{"formula": "GaGeO3", "sg": "P-31m, No. 162", "xc": "DFT-PBEsol", "V/N [Å^3/atom]": 12.7}
{"formula": "GeH3Cl", "sg": "Cmc21, No. 36", "case": "under 1.5 GPa", "xc": "HSE06+D3", "lowest Γ-point phonon frequency excluding acoustic modes (imaginary reported as negative) [cm^-1]": 59.42}
{"formula": "Co2Ni2GeTi", "sg": "P4mm, No. 99", "xc": "MACE-MPA-0 (machine-learned potential)", "remark": "doubtful: it relaxed to a cell whose proportions differ from the given one's by over 8%", "C11 [GPa]": 172.4, "C12 [GPa]": 215.2, "C13 [GPa]": 174.0, "C33 [GPa]": 207.2, "C44 [GPa]": 59.76}
{"formula": "NiCo2Pt", "sg": "P4/mmm, No. 123", "xc": "EAM (force field)", "V/N [Å^3/atom]": 11.7}
{"formula": "ordered GeS1.25Se0.75", "sg": "Pm, No. 6", "case": "in the Pt4S5Se3 lattice", "xc": "HSE06+D3(BJ)", "remark": "doubtful: it relaxed to a cell whose proportions differ from the given one's by over 8%", "DOS near EF (about ±0.4 eV) [states/eV per atom]": 0.112}
{"formula": "ordered GaP0.5Sb0.5", "sg": "R3m, No. 160", "xc": "DFT-PBEsol", "heat of formation [eV per atom]": -0.19}
{"formula": "LiPtH", "sg": "P4/mmm, No. 123", "xc": "DFT-HSE06", "heat of formation [eV per atom]": -0.50}
{"formula": "Bi2Si2O7", "sg": "C2/m, No. 12", "xc": "DFT-PBEsol", "hole eff. mass (directional harmonic avg.) [m_0]": 0.893}
{"formula": "Mn2Fe4Al3Sn3", "sg": "Imm2, No. 44", "xc": "AM05", "computed bandgap energy [eV]": 0.00}
{"formula": "Li2NbSbO6", "sg": "R-3, No. 148", "xc": "DFT-PBEsol", "bulk modulus B0 [GPa]": 148}
{"formula": "CdZn4S3Te2", "sg": "R3m, No. 160", "xc": "HSE12s", "V/N [Å^3/atom]": 24.6}
{"formula": "PbCl4", "sg": "I-42m, No. 121", "case": "under 3 GPa", "xc": "rVV10", "V/N [Å^3/atom]": 25.8, "expt.": "PbCl4 (C2/c) at ambient pressure: volume 30.40 Å³/atom (150 K, diffraction)"}
{"formula": "KRhSe2", "sg": "P-3m1, No. 164", "xc": "DFT-PBEsol", "C13 [GPa]": 33.67, "C33 [GPa]": 84.94, "C44 [GPa]": 27.17, "νH": 0.276, "vL (polycrystal) [km/s]": 4.253, "aggregate shear-wave velocity VS [km/s]": 2.367}
{"formula": "LiYPdGe", "sg": "F-43m, No. 216", "xc": "SevenNet-0 (machine-learned potential)", "arithmetic mean of the Voigt and Reuss shear moduli [GPa]": 15.08, "Young's modulus (Voigt–Reuss–Hill average) [GPa]": 42.72, "C11 [GPa]": 91.74, "C12 [GPa]": 81.41, "C44 [GPa]": 29.76, "νH": 0.416}
{"formula": "BSe", "sg": "R-3m, No. 166", "xc": "DSH", "computed direct gap Eg,dir [eV]": 4.227}
{"formula": "ZrAu2Ga", "sg": "Fm-3m, No. 225", "xc": "DFT-HSE06", "V/N [Å^3/atom]": 18.1}
{"formula": "KNaTeBr2Cl4", "sg": "C2, No. 5", "xc": "DFT-PBEsol", "remark": "doubtful", "hole eff. mass (directional harmonic avg.) [m_0]": 2.733}
{"formula": "KLi2Sb", "sg": "Fm-3m", "xc": "DFT-HSE06", "lowest Γ-point phonon frequency excluding acoustic modes (imaginary reported as negative) [cm^-1]": 123.3}
{"formula": "ZrGeO4", "sg": "I41md", "xc": "MACE-MPA-0 (machine-learned potential)", "lowest Γ-point phonon frequency excluding acoustic modes (imaginary reported as negative) [cm^-1]": 81.30}
{"formula": "AsSCl", "sg": "P63mc, No. 186", "xc": "DFT (LDA)", "lowest Γ-point phonon frequency excluding acoustic modes (imaginary reported as negative) [cm^-1]": 28.98, "average high-frequency dielectric constant": 9.857, "polarization-averaged long-wavelength refractive index": 3.140}
{"formula": "Sc4Fe3Ru", "sg": "Im-3m, No. 229", "xc": "DFT-PBEsol", "V/N [Å^3/atom]": 15.1}
{"formula": "CoIrGe2", "sg": "Pmn21, No. 31", "case": "-2% uniaxial strain parallel to [010]", "xc": "DFT-HSE06", "remark": "doubtful: it relaxed to a cell whose proportions differ from the given one's by over 8%", "V/N [Å^3/atom]": 13.9}
{"formula": "CaBi2HfO6", "sg": "R3, No. 146", "case": "under biaxial strain of -3.6% in the (0001) plane", "xc": "MN15", "computed direct gap Eg,dir [eV]": 5.996, "strain energy [meV/atom]": 28.77, "average in-plane stress (σxx + σyy)/2 (tensile > 0) [GPa]": -8.963}
{"formula": "zinc-blende ZnS", "case": "under biaxial strain of +1% in the (110) plane", "xc": "DFT-r2SCAN", "strain energy [meV/atom]": 1.647, "average in-plane stress (σxx + σyy)/2 (tensile > 0) [GPa]": 1.452}
{"formula": "scheelite-type BaWO4", "sg": "I41/a", "case": "+1.2% shear strain between [110] and [001]", "xc": "r²SCAN+rVV10", "strain energy [meV/atom]": 0.221, "shear stress σs [GPa]": 0.357}
{"formula": "WIn2BiO8", "sg": "Cmmm, No. 65", "xc": "PET-MAD-S 1.6 (machine-learned potential)", "V/N [Å^3/atom]": 13.0}
{"formula": "Hf3Ru2Ni", "sg": "P4/mmm, No. 123", "xc": "DFT-r2SCAN", "DOS near EF (about ±0.2 eV) [states/eV per atom]": 0.645}
{"formula": "Hf5W", "sg": "P4/mmm, No. 123", "xc": "DFT-r2SCAN", "heat of formation [eV per atom]": 0.14}
{"formula": "RhNiCu", "sg": "P4mm, No. 99", "xc": "HISS", "remark": "doubtful", "V/N [Å^3/atom]": 12.8}
{"formula": "LiCdSeCl", "sg": "R3m, No. 160", "xc": "DD-PBE0", "computed direct gap Eg,dir [eV]": 2.972}
{"formula": "SrCr2C2", "sg": "I4/mmm, No. 139", "xc": "optB88-vdW", "total magnetic moment per atom [Bohr magnetons per atom]": 0.14}
{"formula": "PbCdSSe", "sg": "P63mc, No. 186", "xc": "SCAN", "heat of formation [eV per atom]": -0.52}